Computed values

When Ca$_{4}$Si$_{2}$Se$_{7}$S (space group #6) (ε$_{biax}$ = +1.6% in the (100) plane) is calculated with PBEsol0, the calculated min. direct gap is 4.020 eV.
We ran DFT-HSE06 on magnesium titanium trioxide (space group #12) (at the lattice parameters of MgSiO$_{3}$) and found that its calculated min. direct gap is 5.585 eV. When unstrained MgTiO3 (geikielite, R-3) is measured, the band gap is 3.7 eV.
We ran DFT-r2SCAN on Ca$_{2}$LaTaO$_{6}$ (space group #148) (ε$_{biax}$ = +1.6% in the (0001) plane) and found that its calculated min. direct gap is 4.245 eV.
We ran HSE06+D3 on SiSSe (space group #46) (ε$_{biax}$ = +2% in the (010) plane) and found that its calculated min. direct gap is 3.802 eV.
When 15R-zinc monosulfide (uniaxial [1$\bar{1}$00] strain of -3%) is calculated with DSH, the calculated min. direct gap is 3.958 eV. Experiment gives unstrained ZnS (zincblende, F-43m) a band gap of 3.8 eV (direct).
We ran DFT-HSE06 on strontium titanium trioxide (space group #161) and found that its calculated min. direct gap is 3.635 eV. In the lab, SrTiO3 (perovskite, Pm-3m) shows a smallest direct gap of 3.75 eV (ellipsometry).
When arsenic mononitride (space group #8) is calculated with r2SCANh, the calculated min. direct gap is 2.929 eV.
When NaCl (space group Cmcm) (on the lattice of InCl) is calculated with HSE06@PBE, the calculated min. direct gap is 5.266 eV. Measurements on unstrained NaCl (Fm-3m) find a band gap of 9.1 eV.
When sodium monoxide (space group #225) is calculated with LDA (VWN), the calculated min. direct gap is 2.035 eV.
We ran BLYP on SrLaAuSTe$_{2}$ (space group #63) (+1.6% (001) biaxial strain, out-of-plane dimension fixed) and found that its calculated min. direct gap is 0.825 eV.
When SrYScTe$_{4}$ (space group #10) is calculated with DFT-HSE06, the calculated min. direct gap is 1.253 eV.
When AgZn$_{2}$GaSe$_{4}$ (space group #121) (+2.4% axial strain along [110] at fixed cross-section) is calculated with optB86b-vdW+U, the calculated min. direct gap is 0.741 eV.
When YScAlN$_{3}$ (space group #156) (+2% axial strain along [0001] at fixed cross-section) is calculated with DFT-HSE06, the calculated min. direct gap is 2.574 eV.
We ran DFT-HSE06 on BaCu$_{2}$GeS$_{4}$ (space group #152) (under an applied pressure of 3 GPa) and found that its calculated min. direct gap is 2.637 eV. In experiments on BaCu2GeS4 (P3121) at ambient pressure, the band gap is 2.47 eV (powder).
When Rb$_{2}$NaLiS$_{2}$ (space group #115) is calculated with evGW@r2SCAN, the calculated min. direct gap is 5.318 eV.
When K2SrSnS4 (space group I-42m) (-4.5% biaxial strain in the (001) plane, other dimensions held) is calculated with DD-PBE0, the calculated min. direct gap is 4.038 eV.